Simulation summary

When HfWS2Te2 in #156 is calculated with RPA@r²SCAN, the energy of formation is -0.73 eV/atom.
We ran PET-OMAD-S (machine-learned potential) on PdBaAs in #187 and found that its elastic constant C44 is 21.97 GPa, its Poisson's ratio (Hill average) is 0.359, its longitudinal speed of sound in a polycrystal is 3.518 km/s, its transverse speed of sound in a polycrystal is 1.648 km/s and its elastic Debye temperature is 187.8 K.
When PtPdSi in #216 is calculated with TM, the volume is 15.2 Å³/atom.
We ran r2SCAN on MgIn2Te4 in I4/m and found that its volume is 36.2 Å³/atom.
We ran r2SCAN on TiMnRu2 in #123 and found that its density is 9.109 g/cm³, its mean distance to the nearest neighbour is 2.623 Å, its lattice constant a is 4.260 Å, its lattice constant c is 3.062 Å and its mean distance from the Ti site to its 14 nearest neighbours is 2.797 Å.
When RhAgCu4 in #216 is calculated with optB86b-vdW, the energy of formation is 0.11 eV/atom.
We ran PBEsol+D3(BJ) on GaAl4P5 in #82 (remark: doubtful: it includes the strain energy of another functional's geometry) and found that its energy of formation is -0.48 eV/atom.
When Ba2RhTaO6 in #225 is calculated with PBEsol (remark: doubtful), the static permittivity is 21.4.
We ran PBEsol on InGa3As3Sb in #6 (lattice fixed to that of InGa3P3Sb) (remark: without LO-TO splitting) and found that its top optical phonon is 277 cm-1.
We ran PBEsol on Ge2AlTaO6 in #25 (remark: without LO-TO splitting) and found that its top optical phonon is 755 cm-1.
When Cd4Br3Cl5 in #6 is calculated with MS1 (remark: doubtful), the hole mass (harmonic mean over directions) is 1.318 m_e.
When WRu3 in #194 is calculated with PBEsol (remark: without LO-TO splitting), the top optical phonon is 249 cm-1.
When Ta2O5 in Cmmm (+1.2% biaxial strain in the (100) plane) is calculated with r2SCAN, the volume is 14.0 Å³/atom. Measurements on unstrained Ta2O5 (Pmmm) find a volume of 12.73 Å³/atom (diffraction).
When Li5AgSb2O8 in #81 is calculated with AM05 (remark: doubtful: the cell and its end members may not have kept one structure), the energy of mixing from Ag3SbO4 and Li3SbO4 in the P-43n structure is 10.02 meV/atom.
When Sc4InAl in #187 is calculated with MACE-MPA-0 (machine-learned potential), the lowest optical phonon at the zone centre (negative if imaginary) is 82.28 cm⁻¹.
When NaAlAsH in #186 is calculated with GW (G₀W₀@r²SCAN), the computed smallest direct gap is 3.917 eV.
We ran HSE06+D3(BJ) on tungstenite (WS2) in #194 (+1% uniaxial strain parallel to [11-20]) and found that its computed smallest direct gap is 2.204 eV. In experiments on WS2 (P63/mmc), the smallest direct gap is 1.97 eV (roughly, as the A exciton's energy, at an unstated temperature, by spectroscopic ellipsometry, on exfoliated multilayer flakes).
We ran RPA@r²SCAN on NbCu in #123 and found that its energy of formation is 0.11 eV/atom.
When Ni2AuCd in #123 (-1% uniaxial strain parallel to [100]) is calculated with r2SCAN (remark: without LO-TO splitting), the top optical phonon is 225 cm-1.
We ran r2SCAN on Zn2InGa3O8 in #166 (remark: without LO-TO splitting) and found that its top optical phonon is 675 cm-1.
We ran CHGNet 0.3.0+D3(BJ) (machine-learned potential) on ZnTe in P63mc (at 4 GPa) and found that its volume is 26.3 Å³/atom. Measurements on ZnTe (F-43m) at ambient pressure find a volume of 28.22 Å³/atom (diffraction).
We ran r2SCAN on TiTaNbIr in #216 (-1% biaxial strain parallel to (001)) (remark: without LO-TO splitting) and found that its top optical phonon is 263 cm-1.
When HfTaNb in #74 is calculated with PBEsol, the density of states within about 0.2 eV of the Fermi level is 1.808 states/eV per atom, the shear modulus (Hill average) is 33.77 GPa, the Young's modulus (Hill average) is 94.71 GPa, the Drude plasma energy (mean over directions) is 4.342 eV, the resistivity times mean free path, ρλ (mean over directions) is 7.869 10⁻¹⁶ Ω m² and the Poisson's ratio (Hill average) is 0.402.
When B5N4P in #82 (+0.8% uniaxial strain parallel to [001]) is calculated with r2SCAN, the volume is 7.0 Å³/atom.
When HfVN2 in #174 is calculated with PBEsol+DMFT, the largest lasting moment of a d shell in the paramagnet is 0.557 μB, the largest instantaneous moment of a d shell is 1.761 μB and the mass enhancement of the quasiparticles is 1.385.
When BaZnIn3 in #119 is calculated with PET-MAD-S 1.6 (machine-learned potential), the elastic constant C11 is 68.64 GPa, the elastic constant C12 is 20.44 GPa, the elastic constant C13 is 33.91 GPa, the elastic constant C33 is 74.74 GPa and the elastic constant C44 is -50.49 GPa.
We ran vdW-DF-C09 on CaNb2O6 in #12 and found that its volume is 13.6 Å³/atom. In the lab, CaNb2O6 (Pbcn) shows a volume of 12.41 Å³/atom (diffraction).
We ran HSE06 on BeTe in F-43m and found that its computed smallest direct gap is 4.493 eV. Measurements on it find a smallest direct gap of 4.2 eV.
We ran MACE-MPA-0 (machine-learned potential) on SrCuSi3 in I4mm and found that its lowest optical phonon at the zone centre (negative if imaginary) is 121.1 cm⁻¹.
When Ge3Si in #115 (at a pressure of 4 GPa) is calculated with HSE06, the computed smallest direct gap is 1.209 eV.
When BaMg4GeSi2 in #123 is calculated with r2SCAN, the volume is 23.0 Å³/atom.
When Ba2LaNbO6 in #12 (-2% uniaxial strain parallel to [100]) is calculated with PET-MAD-S 1.6 (machine-learned potential) (remark: without LO-TO splitting), the top optical phonon is 752 cm-1.